DFT results

Task: estimate the PBEsol result for Rb₂TeCl₃I₃ (R3m).
Answer: D_calc 3.823 g cm⁻³, mean nearest-neighbour distance 2.919 Å, a 7.964 Å, lattice constant c 18.64 Å and Rb-site bond length averaged over the 12 nearest neighbours 3.927 Å

Q: What does PBE give for AlB2P3 (P3m1)?
A: The D_calc is 2.693 g cm⁻³, the mean nearest-neighbour distance is 2.034 Å, the a is 3.414 Å, the lattice constant c is 8.646 Å and the Al-site bond length averaged over the 4 nearest neighbours is 2.278 Å.

Q: What does PBEsol give for IrCo2NiPt4 (P4/mmm)?
A: The D_calc is 17.66 g cm⁻³, the mean nearest-neighbour distance is 2.609 Å, the a is 3.197 Å, the lattice constant c is 10.57 Å and the Pt-site bond length averaged over the 14 nearest neighbours is 2.787 Å.

Task: estimate the PBEsol result for HfZr₂WF₁₂ (R3̄m).
Answer: D_calc 4.648 g cm⁻³, mean nearest-neighbour distance 2.031 Å, a 6.151 Å, lattice constant c 25.28 Å and W-site bond length averaged over the 6 nearest neighbours 2.050 Å

Q: What does PBE give for Pd₂FeNiO₄ (C2/m)?
A: The D_calc is 7.492 g cm⁻³, the mean nearest-neighbour distance is 1.948 Å, the a is 12.17 Å, the unit-cell edge length b is 2.837 Å, the lattice constant c is 5.081 Å and the β angle of the conventional unit cell is 98.55 deg.

Q: What does PBE give for Ga₃NSb₂ (P3m1)?
A: The D_calc is 5.431 g cm⁻³, the mean nearest-neighbour distance is 2.340 Å, the a is 4.043 Å, the lattice constant c is 10.08 Å and the N-site bond length averaged over the 4 nearest neighbours is 2.267 Å.

Task: estimate the rev-vdW-DF2 result for SnPbO₂ (Cm).
Answer: D_calc 7.982 g cm⁻³, mean nearest-neighbour distance 2.201 Å, a 5.098 Å, unit-cell edge length b 4.803 Å, lattice constant c 12.17 Å and β angle of the conventional unit cell 92.02 deg

Q: What does PBE+D3(BJ) give for ReSTe (P3̄m1)?
A: The D_calc is 9.593 g cm⁻³, the mean nearest-neighbour distance is 2.503 Å, the a is 3.221 Å, the lattice constant c is 13.33 Å and the Re-site bond length averaged over the 6 nearest neighbours is 2.577 Å.

Task: estimate the PBEsol result for ScY₂GaN₄ (Cm) (7.5 GPa).
Answer: D_calc 5.194 g cm⁻³, mean nearest-neighbour distance 2.036 Å and Y-site bond length averaged over the 4 nearest neighbours 2.228 Å

Task: estimate the r2SCAN result for H₃Cu₂O₃I (R3̄m).
Answer: D_calc 4.725 g cm⁻³, mean nearest-neighbour distance 1.369 Å, a 7.105 Å, lattice constant c 14.71 Å and I-site bond length averaged over the 3 nearest neighbours 2.331 Å

Task: estimate the rev-vdW-DF2 result for MgPbO₂ (P4mm).
Answer: D_calc 6.191 g cm⁻³, mean nearest-neighbour distance 2.144 Å, a 3.985 Å, lattice constant c 13.35 Å and Pb-site bond length averaged over the 4 nearest neighbours 2.330 Å

Q: What does PBE give for ZnMg₂N₂ (P3̄m1)?
A: The D_calc is 4.063 g cm⁻³, the mean nearest-neighbour distance is 2.138 Å, the a is 3.485 Å, the lattice constant c is 5.517 Å and the Zn-site bond length averaged over the 6 nearest neighbours is 2.430 Å.

Q: What does LDA give for PdSn4 (Ccce)?
A: The D_calc is 8.393 g cm⁻³, the mean nearest-neighbour distance is 2.764 Å, the a is 6.381 Å, the unit-cell edge length b is 11.43 Å, the lattice constant c is 6.306 Å and the Pd-site bond length averaged over the 8 nearest neighbours is 2.766 Å.
Measurements on PdSn4 (Ccce) find a = 6.442, b = 11.445, c = 6.389 Å (diffraction, on the paper's own axes).

Task: estimate the PBE result for ZrSiO₄ (zirconium silicate) (P2₁).
Answer: D_calc 2.884 g cm⁻³, mean nearest-neighbour distance 1.759 Å, a 5.990 Å, unit-cell edge length b 4.251 Å, lattice constant c 8.289 Å and β angle of the conventional unit cell 90.02 deg
In experiments on ZrSiO4 (α, I41/amd), the density is 4.7 g/cm³.

Q: What does PBE give for LiMnAs (P4/nmm)?
A: The D_calc is 5.055 g cm⁻³, the mean nearest-neighbour distance is 2.517 Å, the a is 3.737 Å, the lattice constant c is 6.436 Å and the Mn-site bond length averaged over the 12 nearest neighbours is 2.649 Å.
In experiments on LiMnAs (LiMnP type, P4/nmm), the density is 4.02 g/cm³ (measured density).

Q: What does PBE give for CsRbPdHgI₆ (P4₂/mmc)?
A: The D_calc is 4.787 g cm⁻³, the mean nearest-neighbour distance is 2.996 Å, the a is 8.639 Å and the lattice constant c is 11.96 Å.